hexagonal-diamond Ge (P63/mmc), (10-11) surface, 7.7 Å film, hydrogen-capped | DFT (PBE) | EA 3.34 eV
fluorite-type CoSi2 (Fm-3m), Zn substituting for Co, 1 in 8 | DFT (PBE) (remark: doubtful: it includes the strain energy of another functional's geometry) | substitutional energy 2.12 eV
ZrTi2N3(110) (I4/mmm, No. 139), 4.4 Å thick layer | DFT (PBE) | work function 2.39 eV
CaMg2P2O8 (R3m, No. 160) | DFT (PBEsol) | average ε∞ 3.159 | zero-frequency electronic refractive index (directional average) 1.777 | birefringence Δn (ne − no) 0.024
MgZnO2 (P3m1, No. 156), N dopant on an O site (N_O) (next to 3 Mg and 1 Zn), 1/16 substitution | DFT (PBE) | total spin magnetic moment of the cell 1 μB | highest spin magnetic moment among all atomic sites 0.440 μB
Rh3Te2 (Cmcm, No. 63), Br dopant on a Te site (Br_Te) (7-fold site), 12.5% Br doping | DFT (PBEsol) | lattice constant a 3.700 Å | unit cell dimension b 12.29 Å | lattice constant c 7.728 Å | ⟨dNN⟩ (dopant site, 7-fold coordination) 2.662 Å | volume change per atom -0.347 %
Mg2Zn3O5 (C2/m, No. 12), Cl dopant on an O site (Cl_O) (site 1 of 3), 1/15 substitution | DFT (PBE) | lattice constant a 9.854 Å | unit cell dimension b 4.345 Å | lattice constant c 6.987 Å | ⟨dNN⟩ (dopant site, 6-fold coordination) 2.442 Å | volume change per atom 6.581 %
In3Al2GaP3As3(010) (Cm, No. 8), 18.4 Å thick layer | DFT-LDA | EA 4.27 eV
ilmenite LiNbO3 | MACE-MPA-0 (machine-learned potential) | heat of formation -2.63 eV/atom [experiment: LiNbO3 (hexagonal, R3c): formation enthalpy = -1365.2 kJ/mol (298 K)]
CdO, thin (001)-oriented layer, thickness ≈ 12 Å, Mg substituted for the outermost Cd | DFT (PBEsol) | average nearest-neighbour interatomic distance 2.195 Å | vertical distance between the top and bottom atoms 9.189 Å | minimum distance d_min from a substitution site to any atom in the rest of the slab 2.060 Å
Nb2VCN2(001) (I4/mmm, No. 139), 13.4 Å thick layer | DFT (PBEsol) | work function 3.29 eV
PtNiGeSi(110) (P4mm, No. 99), 7.1 Å thick layer | DFT (PBE) | average nearest-neighbour interatomic distance 2.441 Å | slab thickness between the outermost nuclei 4.886 Å | minimum atomic pair distance r_min 2.381 Å
HfTiGe2O8 (Immm), neutral Ge vacancy, 36-atom cell | DFT (PBEsol) | mean radial displacement of the defect's first coordination shell (positive outward) 0.207 Å | maximum host-atom displacement 0.492 Å
In4Se3S (P3m1), neutral In vacancy (site 2 of 4), 32-atom cell, from the pure elements | PBE+D3 (remark: doubtful: it includes the strain energy of another functional's geometry) | ΔEf 2.40 eV
wurtzite InN(11-20) (P6_3mc, No. 186), 3.5 Å thick layer | HSE06 hybrid DFT | EA 4.09 eV [experiment: InN (P63mc): electron affinity = 5.8 eV]
Hf3TiN4 (Pm-3m, No. 221), vanadium dopant on a Ti site, 1/4 substitution | LAK (remark: doubtful: it includes the strain energy of another functional's geometry) | substitutional energy 1.48 eV
Hf3ZrO8 (I-42m, No. 121), neutral O self-interstitial (O_i), supercell size: 24 atoms, reference: pure elements | MS2 (remark: doubtful: it includes the strain energy of another functional's geometry) | ΔEf 2.04 eV
MoSiC2(10-10) (P6_3mc, No. 186), 8.0 Å thick layer | DFT (PBEsol) | work function 4.57 eV
Sn2SiGeO8 (Immm, No. 71) | r2SCAN meta-GGA | volume 10.3 Å3/atom
SrSnP(001) (P4/nmm, No. 129), 8.9 Å thick layer | DFT (PBEsol) | surface formation energy 0.88 J/m^2
InAlN2 (P3m1), C substituting for N (next to 1 Al and 3 In), 12.5% C | DFT (PBEsol) (remark: doubtful) | total spin magnetic moment of the cell 0.257 μB | highest spin magnetic moment among all atomic sites 0.084 μB
RuNi(100) (C2/m, No. 12), 4.2 Å thick layer | DFT-LDA | surface formation energy 2.87 J/m^2
SnSi3Ge4 (I2_12_12_1, No. 24), neutral Ge monovacancy (V_Ge) (next to 2 Si and 2 Sn), supercell size: 32 atoms, reference: pure elements | AM05 (remark: doubtful: it includes the strain energy of another functional's geometry) | ΔEf 1.89 eV
TiTa2NbO8 (C2/m, No. 12) | r2SCAN meta-GGA | volume 11.5 Å3/atom
PtInAl (F-43m, No. 216), neutral Pt monovacancy (V_Pt), supercell size: 24 atoms, reference: pure elements | DFT (PBEsol) | ΔEf 2.19 eV
PtPdGe2(010) (Pmc2_1, No. 26), 18.5 Å thick layer | DFT (PBEsol) | work function 4.79 eV
GaAlO3(0001) (R-3, No. 148), 17.9 Å thick layer | DFT (PBE) | calculated minimum direct band gap 3.612 eV [experiment: GaAlO3 (alloy, R-3c): band gap = 6.45 eV (film, XPS energy-loss onset)]
HgZn2S2Se (P3m1, No. 156) | DFT (PBE) | lattice constant a 4.002 Å | lattice constant c 20.24 Å
HfVS4 (P2/m, No. 10) | PBE+D3(BJ) | magnetic moment per atom 0.17 μB/atom
NbCoPb(110) (F-43m, No. 216), 10.6 Å thick layer | DFT (PBE) | EA 4.18 eV
Hf2Ti4SiGeO16 (I222, No. 23) | DFT (PBE) | volume 11.9 Å3/atom
body-centered cubic Nb(001), 21.5 Å thick layer | optB86b-vdW | work function 3.81 eV [experiment: work function = 4.02 eV (bcc, single crystal, (001) face)]